Formula, Space group, Case, Functional, Remark, Result, experimental value
tetragonal GeSiC2, "P-4m2, no. 115", P = 8 GPa, GGA-PBEsol, -, orientationally averaged refractive index in the long-wavelength limit 2.726, -
Hf2SnS4Se2, P-3m1, -, MACE-MPA-0+D3(BJ) (machine-learned potential), -, lowest zone-centre optic mode frequency (negative when imaginary) 17.14 1/cm, -
orthorhombic Al3Cu2NiTiY2, "Amm2, no. 38", -, GGA-PBEsol, -, ρ(300 K) 83.6 μΩ-cm, -
hexagonal Ir2Si, "P-62m, no. 189", -, r²SCAN, -, mean density of states in a window of roughly ±0.2 eV centred on E_F 0.833 states/eV per atom, -
rhombohedral SnAgCu, "R-3m, no. 166", -, PBEsol+D3(BJ), doubtful: it includes the strain energy of another functional's geometry, heat of formation 0.09 eV/atom, -
trigonal PtSnZrS6, "P3m1, no. 156", shear strain of +2.25% between the [1-100] and [0001] directions, rVV10, -, strain energy E_s 0.395 meV atom⁻¹; shearing stress (τ) 0.242 GPa, -
half-Heusler lithium zinc antimonide, -, -, GGA-PBEsol, without LO-TO splitting, top zone-centre optical mode 291 1/cm, -
hexagonal Zn3Zr, "P63/mmc, no. 194", -, r²SCAN, -, a 5.853 Å; c-axis lattice parameter 4.317 Å; density 7.451 g cm⁻³; mean nearest-neighbour distance 2.710 Å, -
cubic In2Ni6N, "Fm-3m, no. 225", -, r²SCAN, -, mean density of states in a window of roughly ±0.2 eV centred on E_F 0.586 states/eV per atom; Hill-averaged shear modulus G_H 56.33 GPa; modulus of elasticity (Hill average) 152.8 GPa; c11 223.8 GPa; c12 153.4 GPa; c44 77.22 GPa, -
trigonal MoW2GeC4, "P3m1, no. 156", -0.5% equibiaxial strain in (11-20), PET-OMat-S (machine-learned potential), -, atomic volume 12.7 Å^3/atom, -
BaMgIn3, I-4m2, -0.5% biaxial strain in the (001) plane, SevenNet-0 (machine-learned potential), -, strain energy E_s 0.165 meV atom⁻¹; average in-plane stress (tensile positive) -0.176 GPa, -
ZrWVN2, Cc, -, MACE-MPA-0 (machine-learned potential), -, lowest zone-centre optic mode frequency (negative when imaginary) 43.29 1/cm, -
trigonal Pt2WSSe5, "P3m1, no. 156", -, optB88-vdW, -, atomic volume 22.1 Å^3/atom, -
tetragonal SiGe, "P-4m2, no. 115", -, HSE, doubtful: it includes the strain energy of another functional's geometry, heat of formation 0.01 eV/atom, -
monoclinic HgAg2GeSSe3, "Cm, no. 8", +1% equibiaxial strain in (001), HSE, -, computed direct band gap 0.722 eV, -
MoAl5, P6322, -, GGA-PBEsol, -, computed E_g 0.00 eV, -
monoclinic InCd2NaSe3S, "Cm, no. 8", -, MACE-MPA-0+D3(BJ) (machine-learned potential), -, lowest zone-centre optic mode frequency (negative when imaginary) 41.48 1/cm, -
ZnAlPSe, R3m, +1.6% biaxial strain in the (0001) plane, r²SCAN, -, (0001) out-of-plane strain -0.839 %, -
hexagonal PtInHf4N2, "P-6m2, no. 187", -, HSE, -, mean density of states in a window of roughly ±0.2 eV centred on E_F 0.360 states/eV per atom, -
rhombohedral Sc2SiS, "R-3m, no. 166", -, HSE, without LO-TO splitting, top zone-centre optical mode 380 1/cm, -
Ba3CaSe4, P4/mmm, "-4.5% uniaxial strain along [110], other dimensions held", r²SCAN, -, strain energy E_s 24.20 meV atom⁻¹; axial stress under uniaxial loading (tensile positive) -5.516 GPa, -
monoclinic Al2In2N3As, "C2, no. 5", in the In2Al2N3P lattice, HSE, -, computed E_g 0.97 eV, -
trigonal ZrLaSbO6, "P312, no. 149", -, r²SCAN, without LO-TO splitting, top zone-centre optical mode 658 1/cm, -
wolframite-type nickel(II) molybdate, -, -2% equibiaxial strain in (001), PBEsol+U, not the ground state, largest on-site spin moment 1.678 μ_B, "unstrained NiMoO4 (C2/m): ordered moment 1.62 μB (for Ni, 1.5 K, neutron powder diffraction)"